Calculated properties

1. AuCuSn$_2$ (P-3m1, #164), (10-10)-oriented surface, film 3.7 angstroms in thickness: PBEsol electron work function 4.35 eV
2. CoFe, (100) slab, about 8 Å thick, with manganese in place of the outermost iron: LDA electron work function 3.85 eV
3. CrB-type CaSi (Cmcm, #63), (001)-oriented surface, film 7.7 angstroms in thickness: revPBE+D3(BJ) electron work function 3.48 eV
4. Ga$_6$NbTa (C2/m, #12), (010)-oriented surface, film 5.7 angstroms in thickness: PBE electron work function 4.33 eV
5. Ge$_2$TiZr (P-6m2, #187), (11-20)-oriented surface, film 7.9 angstroms in thickness: PBEsol electron work function 4.20 eV
6. hcp Au (P63/mmc), (0001) surface, 9.6 Å film: PBEsol electron work function 5.36 eV; vs expt.: Au (phase not stated): work function 5.1 eV (clean surface in vacuum)
7. MoN$_2$V (P-6m2, #187), (11-20)-oriented surface, film 8.5 angstroms in thickness: PBEsol electron work function 4.38 eV
8. CuSn, (10-10) slab, about 11 Å thick, with platinum in place of the outermost tin: LDA electron work function 4.37 eV
9. Zr3C2N (P-31m), (10-10) surface, 9.7 Å film: PBEsol electron work function 3.31 eV
10. HfGa2-type Al$_2$Ti, (001)-oriented surface, film 18.2 angstroms in thickness: PBE electron work function 4.24 eV
11. face-centered cubic Ir, (110)-oriented surface, film 5.5 angstroms in thickness: LDA electron work function 5.37 eV; vs expt.: work function 5.42 eV (fcc, single crystal, (110) face, field emission retarding potential)
12. rhombohedral Ni$_3$S$_2$, (10-11)-oriented surface, film 4.1 angstroms in thickness: r2SCAN+rVV10 electron work function 4.75 eV
13. BrFe$_2$P (P4mm, #99), nanosheet, 3L: PBE+rVV10L (remark: doubtful) electron work function 5.44 eV
14. MoTi (Cmmm, #65), (100)-oriented surface, film 9.4 angstroms in thickness: r2SCAN electron work function 3.66 eV
15. dhcp Co, (0001)-oriented surface, film 13.9 angstroms in thickness: AM05 electron work function 4.74 eV; vs expt.: Co (hcp, P63/mmc): work function 5.1 eV ((0001) face, 300 K, photoemission)
16. HfSe$_8$Zr$_3$, Cl on the Se site (site 2 of 6) in a sheet, 1/24 substitution: LDA (remark: doubtful) electron work function 5.05 eV